Crystal; Symmetry; Case; experiment; Theory; V/N [Å^3/atom]
GaAl2N3; P3m1; -; -; CHGNet 0.3.0+D3(BJ) (machine-learned potential); 11
ordered Sc₀.₅In₀.₅N; R3̄m, No. 166; at a pressure of 4 GPa; -; PBEsol; 12
AgSbHf₂O₆; R3, No. 146; -; -; CHGNet 0.3.0 (machine-learned potential); 15
LiCl; Fm3̄m, No. 225; at a pressure of 3 GPa; LiCl (Fm-3m) at ambient pressure: volume 17.00 Å³/atom (diffraction); LDA; 15
Ti₂N₂O; Cmc2₁, No. 36; biaxial ε_∥ = -1%, (100) plane; -; PBEsol; 16
Sr2TiNbO6; P4/mmm; -; -; PBE; 13
B31 NiSi; -; biaxial ε_∥ = +1.2%, (100) plane; unstrained NiSi (Pnma): volume 12.10 Å³/atom (diffraction); PET-OMAD-S (machine-learned potential); 12
SrB₆; Pm3̄m, No. 221; [110] axis strained uniaxially by -0.8%; -; PET-OMAD-S (machine-learned potential); 10